With r2SCAN, we obtain for the (10-11) surface plane of hexagonal Nd5Ge3C [No. 193] (remark: perhaps lowered by a distortion) a surface energy of 1.0 J/m².

Calculations on GaAlAsP [R3m] with r²SCAN+rVV10 yield an energy of formation of -0.6 eV per atom.

With r²SCANh, we obtain for VBe16Ge15As32 [P-4] (remark: the magnetic order is undecided) a net moment of 0.0 μB per atom.

Calculations on the (100) surface plane of cubic InTi3B [No. 221] with r2SCAN (remark: on the Ti2B side of (100), next to B and Ti) yield an energy of H2's fragments side by side in r2SCAN of -1.75 eV.

Calculations on Fe5Zn3 [Cmmm] with r2SCAN yield a density of 7.86 g/cm³, an energy above competing phases of 31 meV/atom, a cohesive energy of 3.45 eV/atom and a states at Fermi level of 0.45 per eV per atom.

With the study of adsorption in HSE06 (starting from r²SCAN's structures), we obtain for the (0001) surface plane of 1T-MnLi2O2 an adsorption energy of H by HSE06 of 1.00 eV.

With r²SCAN+U+rVV10, we obtain for rhombohedral MnGe2Se4 [No. 166] a largest atomic moment of 4.25 μB, a magnetisation of 0.00 T, a size of the spin polarisation at Fermi level of 0.00 % and a lead of parallel spins over the best other order of -58 meV per magnetic atom.

Calculations on monoclinic GaNa3Se3 [No. 14] with r²SCAN+rVV10 yield an energy of formation of -1.1 eV per atom.

Calculations on cubic TiNi2Si [No. 225] with r2SCAN yield an energy of formation of -0.6 eV per atom.

Calculations on hexagonal Al3LuC3 [No. 194] (start: HSE06) with G0W0 from HSE06 (with r²SCAN's spin-orbit coupling added) yield a least direct gap by G0W0 from HSE06 with spin-orbit coupling of 2.24 eV and an excess of the least direct gap over the band gap by G0W0 from HSE06 with spin-orbit coupling of 1.24 eV.

Calculations on monoclinic BeY2CaO5 [No. 14] with r2SCAN yield an electronic permittivity by r2SCAN of 4.08.

Calculations on TlY7Ta24N48 [Cm] with r²SCANh yield an energy of formation of -1.3 eV per atom.

With r2SCAN, we obtain for hexagonal MnInO3 (indium manganite) [No. 185] a volume of 11 Å³ per atom.

With HSE06, we obtain for monoclinic Re2OsCsSe4Cl3 [No. 9] a calculated band gap of 2.7 eV.

With PBEsol, we obtain for ZrTi4N [C2/c] an energy of formation of -0.7 eV per atom.

When SrO (Fm-3m) is measured, the smallest direct gap is 5.79 eV (at X, at an unstated temperature, by optical measurements, on a single crystal). Calculations on hexagonal SrO (strontium oxide) [No. 194] with r2SCAN yield a calculated least direct gap of 3.03 eV.